First-principles data

Calculations on rhombohedral As1 Ga2 In2 P3 in R3m (in the In2Ga2P3Sb lattice) with HSE12s yield a theoretical minimum direct band gap of 1.009 eV. With HSE06, we obtain for cubic Ba2 O6 Se1 Sr1 in Fm-3m a theoretical minimum direct band gap of 4.721 eV. Calculations on CaPbHf2O6 in Imm2 (on the lattice of SrPbHf2O6) with DD-r2SCANH yield a theoretical minimum direct band gap of 5.290 eV. With RS-DDH, we obtain for tetragonal O4 V1 Y1 in I4_1/amd a theoretical minimum direct band gap of 5.056 eV. As measured, it has an optical gap of 3.78 eV (at an unstated temperature, by optical absorption, on a single crystal).